{"formula": "Na2CuAgCo4O8", "sg": "#2", "xc": "DFT-r2SCAN", "formation energy [eV per atom]": -1.23}
{"formula": "CaFI", "sg": "#194", "xc": "DFT-PBE", "formation energy [eV per atom]": -2.68}
{"formula": "cubic Laves phase yttrium dialuminide", "case": "Y-site La (La(Y)), 1 in every 8 substituted", "xc": "DFT-r2SCAN", "substitution energy [eV]": 0.38}
{"formula": "HfMoC", "sg": "#156", "case": "(11-20) surface plane, film 7.8 angstroms in thickness", "xc": "DFT-PBE", "density of states within about 0.2 eV of the Fermi level [states/eV per atom]": 0.787}
{"formula": "RuNiSi4", "sg": "#12", "case": "(100) surface plane, film 6.3 angstroms in thickness", "xc": "DFT-PBE", "work function [eV]": 4.97}
{"formula": "GeSb2Se2Te2", "sg": "#160", "case": "neutral Sb monovacancy (V(Sb)) (next to 3 Se and 3 Te), 28 atoms per supercell, pure elements as reference", "xc": "DFT (LDA)", "remark": "doubtful: it includes the strain energy of another functional's geometry", "formation energy [eV]": 1.72}
{"formula": "BaSrTi2O6", "sg": "I4mm", "case": "F substituting for O (6-fold site), 1 in 24", "xc": "DFT-PBEsol", "substitution energy [eV]": -0.65}
{"formula": "TaP", "sg": "P63/mmc", "xc": "DFT-PBE", "density of states within about 0.4 eV of the Fermi level [states/eV per atom]": 0.335}
{"formula": "Ge2STe", "sg": "#8", "case": "S-site I (I(S)), (100) biaxial strain ε = -2% ({0001} in hexagonal indices), 25% I substitution", "xc": "DFT-PBEsol", "theoretical widest gap near the Fermi level [eV]": 0.459, "theoretical gap between filled and empty levels [eV]": 0.000}
{"formula": "In3GaSe3S", "case": "isolated sheet", "xc": "rev-vdW-DF2", "theoretical widest gap near the Fermi level [eV]": 1.394, "theoretical gap between filled and empty levels [eV]": 1.394}
{"formula": "TiSnS3Te", "sg": "#156", "xc": "optB88-vdW", "remark": "doubtful", "density of states within about 0.4 eV of the Fermi level [states/eV per atom]": 0.216}
{"formula": "MoSSe", "sg": "P63mc", "case": "sheet, 3 layers", "xc": "HSE06@PBE", "theoretical band gap [eV]": 0.76, "observed": "MoSSe (P3m1): band gap 1.96 eV (film, 1 layer, 13 K, scanning tunnelling spectroscopy)"}